DFT (LDA) gives Cl2FPbTl (space group P2_1/m, monoclinic) a theoretical smallest direct gap of 3.042 eV.
DFT (LDA) gives O7Sb4 (space group P-1, triclinic) (same cell size and shape as Bi4O7) a theoretical smallest direct gap of 1.679 eV.
HSE12s predicts that CuS7SnY3 (space group P6_3, hexagonal) (+1% (0001) biaxial strain) has a theoretical smallest direct gap of 2.743 eV.
r²SCAN+D3(BJ) predicts that CuH4WNS4 (space group I-4) has a theoretical smallest direct gap of 2.163 eV.
B3LYP predicts that Al4As3In3P4 (space group R3m, rhombohedral) has a theoretical smallest direct gap of 2.033 eV.
hybrid DFT (HSE06) predicts that ordered GeS0.5Te0.5 (space group Cm, monoclinic) (+0.5% (001) biaxial strain) has a theoretical smallest direct gap of 1.116 eV, an energy relative to the unstrained cell of 0.206 meV/atom and a mean in-plane stress, positive in tension of 0.268 GPa.
evGW0@PBEsol predicts that Cl6GeNa2Sr (space group R3, rhombohedral) has a theoretical smallest direct gap of 6.265 eV.
Measurements on Cu2S3Si (Cc) find a band gap of 2.56 eV (powder). hybrid DFT (HSE06) predicts that Cu2S3Si (space group Imm2, orthorhombic) has a theoretical smallest direct gap of 1.232 eV.
r²SCAN+rVV10 predicts that PtS6Se2Sn3 (space group P3m1, trigonal) has a theoretical smallest direct gap of 1.681 eV.
DFT (r2SCAN) gives Li2LuSe4Y (space group P2/m, monoclinic) (same cell size and shape as Li2LaYSe4) a theoretical smallest direct gap of 2.178 eV.
GLLB-SC gives CaS3 (space group Aea2) a theoretical smallest direct gap of 2.078 eV.
hybrid DFT (HSE06) gives GaO3Si (space group P-31m, trigonal) (shear strain of +1.5% between the [0001] and [11-20] directions) a theoretical smallest direct gap of 5.439 eV.